| Compound | Space group | Functional | Atomic volume [Å^3/atom] | measured |
|---|---|---|---|---|
| magnesium tungsten oxide Mg$_{3}$WO$_{5}$ | C2/m | r2SCAN+U | 10.9 | - |
| WMoO4 | P-421m | r2SCAN+U | 11.8 | - |
| tantalum niobium vanadium germanide Ta$_{2}$Nb$_{2}$V$_{7}$Ge | P$\bar{3}$m1 | DFT (PBEsol) | 14.6 | - |
| In$_{4}$Al$_{4}$SnSiTe$_{8}$ | P$\bar{4}$ | r2SCAN+rVV10 | 32.5 | - |
| bixbyite Al2O3 | Ia-3 | HSE06 hybrid DFT | 8.7 | Al2O3 (R-3c): volume = 8.50 Å³/atom (diffraction) |
| HgGaAlSiAs$_{4}$ | I$\bar{4}$ | r2SCAN meta-GGA | 23.4 | - |
| CuBSe$_{2}$ | P$\bar{4}$m2 | r2SCAN meta-GGA | 17.0 | - |
| rock-salt TiN | - | r2SCAN meta-GGA | 9.5 | volume = 9.49 Å³/atom (diffraction) |
| MnP-type RhSi | - | r2SCAN meta-GGA | 13.7 | RhSi (P21/c): volume = 13.04 Å³/atom (diffraction) |
| niobium molybdenum carbide Nb$_{2}$Mo$_{2}$C$_{3}$ | Cmmm | r2SCAN meta-GGA | 11.9 | - |
| MgGa2GeN4 | Cmc21 | r2SCAN meta-GGA | 11.5 | - |
| thallium calcium telluride Tl$_{2}$CaTe$_{2}$ | R$\bar{3}$m | rev-vdW-DF2 | 34.7 | - |
| Ag$_{5}$InSn intermetallic | C2/c | r2SCAN meta-GGA | 19.2 | - |
| palladium chloride PdCl$_{2}$ | P2$_{1}$/c | r2SCAN meta-GGA | 23.3 | PdCl2 (Pnnm): volume = 23.33 Å³/atom (diffraction) |
| SnGeBr$_{8}$ | F$\bar{4}$3m | r2SCAN+rVV10 | 35.1 | - |
| RbTlEr$_{4}$Ta$_{2}$W$_{4}$O$_{24}$ | P$\bar{1}$ | PBE0 | 20.3 | - |